Computed values

Ti<sub>6</sub>Fe<sub>7</sub>Al<sub>16</sub> (Fm-3m); r2SCAN; average volume per atom 14.4 Å³ per atom
Cs6Br7 (P2/m); r2SCAN+rVV10; average volume per atom 39.7 Å³ per atom
HgCrO4 (Cmcm); r2SCAN; average volume per atom 15.0 Å³ per atom
LiTiPd<sub>2</sub> (Fm-3m); r2SCAN; average volume per atom 14.4 Å³ per atom
SrLaAl<sub>2</sub>O<sub>5</sub>F (Cmcm); r2SCAN; average volume per atom 11.0 Å³ per atom
InGaTeO<sub>6</sub> (P321); r2SCAN; average volume per atom 11.2 Å³ per atom
V<sub>2</sub>Mo<sub>4</sub>N<sub>7</sub> (P6<sub>3</sub>mc); r2SCAN; average volume per atom 9.4 Å³ per atom
BaLa<sub>2</sub>ZnTe<sub>5</sub> (I4/mcm); HSE06; average volume per atom 33.3 Å³ per atom
Na3Li2Cu5O6F2 (P21/m); r2SCAN; average volume per atom 11.2 Å³ per atom
CoZr4(AsO4)6 (P-1); r2SCAN+U; average volume per atom 15.5 Å³ per atom
carborundum (SiC) (Pnma); HSE06; average volume per atom 10.4 Å³ per atom [experiment: SiC (R3m): volume = 10.36 Å³/atom (diffraction)]
MoTe (P6<sub>3</sub>/m), spin polarisation off; r2SCAN; average volume per atom 43.8 Å³ per atom
Hg<sub>2</sub>Cd<sub>3</sub>Se<sub>3</sub>S<sub>2</sub> (C222); r2SCAN+rVV10; average volume per atom 27.2 Å³ per atom
Ga<sub>2</sub>AlS<sub>4</sub> (P6<sub>3</sub>/mmc), spin polarisation off; r2SCAN+rVV10; average volume per atom 20.4 Å³ per atom
Ga<sub>2</sub>Ti<sub>5</sub>N<sub>3</sub> (R-3m); r2SCAN; average volume per atom 12.2 Å³ per atom
Ni2GeRe2TeO14 (P-31c); r2SCAN+U+rVV10; average volume per atom 12.6 Å³ per atom
LiTi<sub>2</sub>Ta<sub>6</sub>Nb<sub>10</sub>C<sub>15</sub>S<sub>6</sub> (P31m); r2SCAN; average volume per atom 12.8 Å³ per atom
CsTh<sub>2</sub>Sb<sub>3</sub> (P2<sub>1</sub>/m); r2SCAN+rVV10; average volume per atom 37.6 Å³ per atom
NdSb (Fm-3m); r2SCAN+rVV10; average volume per atom 32.3 Å³ per atom [experiment: volume = 31.70 Å³/atom (diffraction)]
Li<sub>2</sub>SrCu<sub>2</sub>N<sub>2</sub> (P4/mbm); r2SCAN; average volume per atom 13.7 Å³ per atom
MoTe<sub>3</sub>O<sub>12</sub> (P2<sub>1</sub>); r2SCAN+rVV10; average volume per atom 12.3 Å³ per atom
SnGe19Si12 (I-43m); r2SCAN; average volume per atom 22.0 Å³ per atom
Ni<sub>3</sub>Rh<sub>2</sub>AgGa<sub>4</sub>Bi (P4/nmm); r2SCAN; average volume per atom 14.5 Å³ per atom
NaSr<sub>3</sub>SbO<sub>6</sub> (C2/c); r2SCAN; average volume per atom 15.2 Å³ per atom
La<sub>2</sub>Al<sub>4</sub>O<sub>9</sub> (Pbam); r2SCAN; average volume per atom 12.1 Å³ per atom
KLa<sub>2</sub>Y<sub>2</sub>In<sub>2</sub>N<sub>3</sub> (R-3m); r2SCAN; average volume per atom 22.5 Å³ per atom
PdWO4 (C2/c); r2SCAN+U; average volume per atom 16.5 Å³ per atom
Ta<sub>4</sub>Nb<sub>3</sub>Te<sub>14</sub> (C2/m); r2SCAN+rVV10; average volume per atom 26.7 Å³ per atom
Ti<sub>8</sub>C<sub>2</sub>N<sub>5</sub> (Immm); r2SCAN; average volume per atom 10.2 Å³ per atom
Aurivillius-phase SBT (Cmc2<sub>1</sub>); r2SCAN; average volume per atom 13.8 Å³ per atom [experiment: volume = 13.65 Å³/atom (diffraction)]
AuCd<sub>4</sub> (I4/m); r2SCAN+rVV10; average volume per atom 19.6 Å³ per atom
wurtzite cadmium(II) oxide; r2SCAN; average volume per atom 16.2 Å³ per atom [experiment: CdO (Fm-3m): volume = 12.94 Å³/atom (diffraction)]